Calculated properties

| formula | symmetry | system | measured | theory | remark | result |
|---|---|---|---|---|---|---|
| CoH₆NaSr | F4̄3m | - | - | PBEsol | - | lowest zone-center optical phonon frequency (negative if imaginary) 155.7 cm-1 |
| HfMn₂Zn₃ | P4/mmm | - | - | HSEsol | not the ground state | magnetic moment 1.41 Bohr magnetons per atom |
| Ba4CoAu | C2/m | on the lattice of Ba4PtAu | - | MACE-MPA-0 (machine-learned potential) | - | incompressibility 9 GPa |
| NbPd₇ | Fm3̄m | at p = 3 GPa | - | SevenNet-l3i5 (machine-learned potential) | - | Voigt–Reuss–Hill shear modulus 59.32 GPa; Young's modulus (Voigt–Reuss–Hill average) 163.2 GPa; elastic stiffness c11 262.8 GPa; elastic stiffness c12 195.8 GPa; elastic stiffness c44 86.93 GPa; ν_H 0.375 |
| C₅FeS₅ | C2/c | - | - | LDA | - | orientationally averaged effective hole mass (harmonic average) 1.851 m_e |
| L10 RhTi | - | uniaxial strain ε = -1.5% along [001] | - | TM | doubtful: the average over energy may be far from the value at the Fermi level itself, and can even change the other way | DOS within ~0.2 eV of E_F 1.249 states/eV per atom |
| hexagonal O₈U₃ | - | input structure: Amm2 (No. 38) | O8U3 (C222): volume = 15.08 Å³/atom (diffraction) | MACE-MPA-0 (machine-learned potential) | - | V/N 15.4 Å³/atom |
| Np | Im3̄m | - | - | MS-B86bl | - | DOS within ~0.2 eV of E_F 3.139 states/eV per atom; average Fermi velocity 3.110 10⁵ m/s |
| HfN₈Sn₅ | R3̄m | - | - | HSE06 | - | theoretical minimum direct energy gap 1.825 eV |
| N₂Sr₃ | R3̄c | - | - | r²SCAN | - | theoretical E_gap 0.57 eV |
| In4AlN4Sb | R3m | -2% biaxial strain in the (0001) plane | - | SOGGA | - | theoretical E_gap 0.00 eV |
| FeWS2Se2 | C2/m | on the lattice of SnWS2Se2 | - | rVV10 | doubtful | spin polarization ratio near the Fermi energy -39.16 % |